Simulation summary

1. orthorhombic HfVO₄ [Cmmm, no. 65]: DFT (r2SCAN) theoretical density 7.27 g/cm³, formation energy with respect to competing phases 98 meV per atom, atomisation energy per atom 6.86 eV per atom
2. rhombohedral Ac₆WO₁₂ [R-3, no. 148]: r²SCAN+rVV10 mean atomic volume 17.5 Å³/atom
3. rhombohedral MnW₆O₁₂ [R-3, no. 148]: DFT (r2SCAN) (remark: the magnetic order is undecided) net spin moment 0.26 μB/atom
4. triclinic AgPtF₆ [P-1, no. 2]: DFT (r2SCAN) bulk modulus B 34 GPa
5. Ta2RuAu [P4/mmm], (001) surface: DFT (r2SCAN) (remark: on the Ta side of (001), with the saddle 1.02 eV below the gas) dissociative adsorption barrier of gas-phase H₂O (r2SCAN) 0.00 eV
6. La₂Hf₂O₇ pyrochlore, ion: Cu, by: interstitial, directions: 1: HSE06 (on a learned potential's structures, which DFT didn't relax again where its forces were small, with any size correction from that potential's own relaxations, and in HSE06's lattice) HSE06-calculated migration energy Em of Cu_i along the easiest route 1.31 eV
7. hexagonal Hf₁₂TlPbGe₄C₆ [P-6, no. 174]: DFT (r2SCAN) rigidity modulus 101 GPa, Young's modulus 248 GPa
8. orthorhombic CaLu₂O₄ [Pnma, no. 62]: an estimate of Ce³⁺'s light (PBEsol ΔSCF and a learned potential's force constants, scaled to measurement) estimated photon energy of 5d → 4f emission from trivalent cerium 2.38 eV